Computed values

Calculations on wurtzite CdTe in P6<sub>3</sub>mc, #186 (-0.5% equibiaxial strain in (0001)) with SevenNet-0 (machine-learned potential) yield a lowest optical phonon at the zone centre (negative if imaginary) of 30.09 cm⁻¹.
Calculations on rhombohedral GeSc<sub>2</sub>Te<sub>4</sub> in R3m, #160 with r2SCAN+rVV10 yield a volume of 29 Å³ per atom.
With PBEsol, we obtain for cubic LiCo<sub>3</sub>C in Pm-3m, #221 a density of states within about 0.2 eV of the Fermi level of 1.028 states/eV per atom, a spin polarisation near the Fermi level of -81.25 % and a largest spin moment on one atom of 0.737 μB.
With LDA, we obtain for trigonal ordered AlSe<sub>0.75</sub>S<sub>0.25</sub> in P3m1, #156 a computed smallest direct gap of 1.971 eV.
With HSEsol, we obtain for a free-standing 2D crystal of WSSe (remark: doubtful) an ionization potential of 6.3 eV.
With PBEsol, we obtain for HfZrNb2O8 in Amm2 (-2% biaxial strain in the (001) plane) an energy relative to the unstrained cell of 16.94 meV/atom and a mean in-plane stress, positive in tension of -12.60 GPa.
With EAM (force field), we obtain for monoclinic AuAg in Pm, #6 a volume of 17 Å³ per atom.
With PET-MAD-S 1.6 (machine-learned potential), we obtain for ZrVMoSi₆ in P2, no. 3 ((001) plane strained biaxially by -0.8%) a volume of 14 Å³ per atom.
Calculations on tetragonal ordered AuCl<sub>0.5</sub>Br<sub>0.5</sub> in P4/mmm, #123 with PBEsol yield a volume of 20 Å³ per atom.
Calculations on hexagonal PdNi<sub>5</sub> in P-6m2, #187 with PBE yield a lattice constant a of 2.574 Å, a lattice constant c of 12.36 Å, a density of 9.361 g/cm³ and a mean distance to the nearest neighbour of 2.488 Å.
With PET-MAD-S 1.6 (machine-learned potential), we obtain for orthorhombic Cd<sub>3</sub>PSb in Pmm2, #25 a shear modulus (Hill average) of 16.44 GPa and a Young's modulus (Hill average) of 44.04 GPa.
With r2SCAN+D3(BJ), we obtain for tetragonal Sn<sub>2</sub>CS<sub>2</sub> in I4/mmm, #139 a volume of 18 Å³ per atom.
With PBEsol, we obtain for PtCu2 in P-3m1 a computed band gap of 0.0 eV.
Calculations on tetragonal RhIrAl<sub>2</sub> in P4/mmm, #123 with PBE yield a volume of 14 Å³ per atom.
Calculations on trigonal Ag<sub>2</sub>PbAsI in P3m1, #156 with PBE yield a hole mass (harmonic mean over directions) of 0.274 m_e, a shear modulus (Hill average) of 11.39 GPa, a Young's modulus (Hill average) of 30.48 GPa, an elastic constant C11 of 54.14 GPa and an elastic constant C12 of 24.41 GPa.
With PW91, we obtain for orthorhombic KNbO<sub>3</sub> in Amm2, #38 a volume of 13 Å³ per atom. Measurements on it find a volume of 12.94 Å³/atom (diffraction).